DFT results

ZrTaW4N6 (space group P3m1, #156), +1.5% biaxial strain parallel to (0001) by PBEsol (remark: doubtful) => energy difference ΔE with respect to the unstrained lattice 8.299 meV/atom
silica (space group I4/mmm, #139) by rigid-ion Morse (force field) => average volume per atom 17.7 Å³/atom [lab value: SiO2 (P3121): volume 12.58 Å³/atom (diffraction)]
V3GeN (space group Cmcm, #63), pressurized to 10 GPa by rev-vdW-DF2 => DOS within ~0.2 eV of EF 0.718 states/eV per atom
Cd2SbCl (space group R3m, #160) by PBEsol => calculated band-gap energy 0.00 eV
HfSiO4 (space group P21) by PBEsol => calculated minimum direct energy gap 4.779 eV
KNaCr2Se4 (space group C2/m), spins alternating (001) planes by PBEsol => D_calc 4.702 g/cc, average nearest-neighbor distance 2.655 Å
PZT 50/50 (space group P4mm, #99), +2.4% biaxial strain parallel to (001) by r²SCAN+rVV10 => minimum optical phonon frequency ω_min at the Γ point (imaginary modes negative) -160.6 1/cm
half-Heusler LuPtBi by PBE => average volume per atom 24.8 Å³/atom
Ge2Si (space group C2/m, #12), (001) plane strained biaxially by +1%, remaining dimensions unchanged by Tersoff (force field) => energy difference ΔE with respect to the unstrained lattice 2.679 meV/atom, mean in-plane normal stress in the tension-positive convention 1.934 GPa
orthorhombic La2TiO5, +2% biaxial strain parallel to (001) by PBEsol => calculated band-gap energy 3.44 eV
SiGe (space group Cc, #9) by GFN1-xTB (tight binding) => average volume per atom 23.1 Å³/atom
CaPb3I8, 2D slab, biaxial in-plane strain ε = +0.75% by PBE => IP 6.50 eV